DFT results

CrPS4 (C2/m) / LDA / cell volume per atom 18.7 Å^3/atom [lab value: CrPS4 (C2): volume 20.16 Å³/atom (diffraction)]
monoclinic GeSi11 (C2), shear strain of +1.5% between the [100] and [010] directions / GGA-PBEsol / harmonic mean of the directional hole effective masses 0.207 m_e